crystal	symmetry	case	measured	theory	remark	result
Na-Pd compound NaPd₂	Fd-3m	-	-	optB88-vdW	-	formation energy -0.16 eV/atom
Zr₂V₂CN₃	Cmmm	-	-	r2SCAN+rVV10	-	density of states within about 0.2 eV of the Fermi level 0.483 states/eV per atom
La-Zn-Pb compound LaZnPb	P6₃mc	-	-	optPBE-vdW	-	formation energy -0.44 eV/atom
calcium zirconium niobium boride CaZrNb₂B₈	Immm	-	-	DFT (r2SCAN)	-	density 5.590 g/cm³; mean distance to the nearest neighbour 2.038 Å; lattice constant a 3.114 Å; lattice constant b 5.415 Å; lattice constant c 14.22 Å; mean distance from the Zr site to its 18 nearest neighbours 2.773 Å
Hf-Pd-Ni-Al compound Hf₂PdNi₃Al₂	P-4m2	-	-	DFT (r2SCAN)	-	volume 14.5 Å³/atom
Zr-Ru-Au compound ZrRuAu₂	P4/mmm	-	-	DFT (PBEsol)	-	bulk modulus 203 GPa
4H-germanium	-	+3.6% biaxial strain in the (11-20) plane	-	HSE12s	-	energy relative to the unstrained cell 32.71 meV/atom; mean in-plane stress, positive in tension 5.511 GPa
Sr2Fe2OS2Br2	I4/mmm	-	-	TM	doubtful: it includes the strain energy of another functional's geometry	formation energy -1.34 eV/atom
Cu₂O (cuprous oxide)	Pn-3m	+1.5% uniaxial strain along [110]	unstrained Cu2O (Pn-3m): volume = 12.97 Å³/atom (diffraction)	PET-OMat-S (machine-learned potential)	-	volume 13.1 Å³/atom
Al3InPAsSb2	Cm	-	-	DFT (r2SCAN)	-	mean electron effective mass 0.14 m_e
CaGaSi	Pmmm	-	CaGaSi (phase not stated): band gap = 0 eV (a metal, no gap)	hybrid DFT (HSE06)	-	theoretical band gap 0.00 eV
Cd-Zr-Al compound CdZr₂Al	P4/mmm	-	-	DFT (PBEsol)	-	elastic Debye temperature 328.7 K